DFT results

When ordered SrMg0.5Zn0.5(11-20) surface (R3m) (d_slab = 9.5 Å) is calculated with HSE06 hybrid DFT, the calculated band gap is 0.00 eV.
When Zr3Ga3Al(100) surface (C2/m) (d_slab = 9.7 Å) is calculated with HSE06 hybrid DFT, the calculated band gap is 0.00 eV.
When the (010) surface of Rb2CdO2 (Pbcn) (9.5 Å film) is calculated with SCAN, the calculated band gap is 1.30 eV.
We ran HSE03 on CaAu3Sn3 (P21/m) and found that its calculated band gap is 0.00 eV.
We ran HSE06 hybrid DFT on Ba4LiAg3Cu4As8 (I-42m) and found that its calculated band gap is 0.00 eV.
Experiment gives ZrTe3 (P21/m) a band gap of 0 eV (monoclinic, a metal, no gap). When ZrTe3 (P21/m) is calculated with MN12-SX, the calculated band gap is 0.00 eV.
When HfMoGe(100) surface (Pnma) (d_slab = 3.5 Å) is calculated with HSE12s, the calculated band gap is 0.00 eV.
We ran GW (G0W0@PBEsol) on Li2TiO3 (C2/c) and found that its calculated band gap is 4.33 eV.
We ran HSE06 hybrid DFT on CuZn3Ga(010) surface (Cmcm) (d_slab = 23.0 Å) and found that its calculated band gap is 0.00 eV.
We ran PBEsol0 on Sr2GeO4 (I4/mmm) and found that its calculated band gap is 5.28 eV.
We ran DFT (PBEsol) on Y3N2(11-20) surface (R-3m) (d_slab = 3.5 Å) and found that its calculated band gap is 0.00 eV.
When RbSrSb(100) surface (P4/nmm) (d_slab = 14.0 Å) is calculated with DFT (PBEsol), the calculated band gap is 0.80 eV.
When the (001) surface of VCu2 (I4/mmm) (11.3 Å film) is calculated with HISS, the calculated band gap is 0.00 eV.
When the (11-20) surface of BaLaAu2Sn2 (P-3m1) (9.6 Å film) is calculated with HSE06 hybrid DFT, the calculated band gap is 0.00 eV.
We ran DFT (PBEsol) on a (101) film of Ta4GeSi (about 8 Å thick, with Pb for the outermost Ge) and found that its calculated band gap is 0.00 eV.
When SrMg2Sn2(100) surface (P4/nmm) (d_slab = 4.7 Å) is calculated with DFT (PBEsol), the calculated band gap is 0.00 eV.
We ran DFT (PBEsol) on Cd2OSe(100) surface (Pnma) (d_slab = 15.0 Å) and found that its calculated band gap is 0.00 eV.
When NaGdSe2 (R-3m) is calculated with HSE06 hybrid DFT, the calculated band gap is 2.33 eV.
When Ba4AsBr5 (Immm) is calculated with HSE06 hybrid DFT, the calculated band gap is 2.24 eV.
When a 2D sheet of TaSn2S4Se2 (Cm) (1-layer-thick film) is calculated with HSE06+D3(BJ), the calculated band gap is 0.00 eV.
We ran HISS on Nb2CN(11-20) surface (P3m1) (d_slab = 6.2 Å) and found that its calculated band gap is 0.00 eV.
As measured, Cd0.5Zn0.5S0.5Se0.5 (wurtzite, P63mc) has a band gap of 2.43 eV (film, 300 K, optical transmission). When CdZnSSe(010) surface (Pm) (d_slab = 14.1 Å) is calculated with r2SCAN meta-GGA, the calculated band gap is 2.03 eV.
When SrAgCu2 (R3m) is calculated with MS0, the calculated band gap is 0.00 eV.
When the (100) surface of YZrBi (I4/mmm) (8.5 Å film) is calculated with optB86b-vdW, the calculated band gap is 0.00 eV.
We ran DFT (PBEsol) on NbWPd2Si2(010) surface (P21/m) (d_slab = 5.5 Å) and found that its calculated band gap is 0.00 eV.
We ran HSE06 hybrid DFT on CuAuSn(110) surface (F-43m) (d_slab = 8.6 Å) and found that its calculated band gap is 0.00 eV.
When a (0001)-oriented film of Co (approximately 15 Å thick, with Ni on the outermost Co sites) is calculated with HSE06 hybrid DFT, the calculated band gap is 0.00 eV.
When ordered Sn0.625Ge0.375O (Pmm2) is calculated with HSE06 hybrid DFT, the calculated band gap is 0.68 eV.
We ran vdW-DF3-opt1 on a (110)-oriented film of MgInSnBi (≈7-Å-thick layer with the outermost In substituted by Tl, indices in the ordered crystal's lattice basis) and found that its calculated band gap is 0.00 eV.
When scheelite-type LiScF4(001) surface (d_slab = 12.5 Å) is calculated with r2SCAN meta-GGA, the calculated band gap is 6.71 eV.
We ran PBEsol+D3(BJ) on CaC4O4 (I41/amd) and found that its calculated band gap is 3.96 eV.
We ran HSE06 hybrid DFT on MgSc2Au2(100) surface (P4/mbm) (d_slab = 15.3 Å) and found that its calculated band gap is 0.00 eV.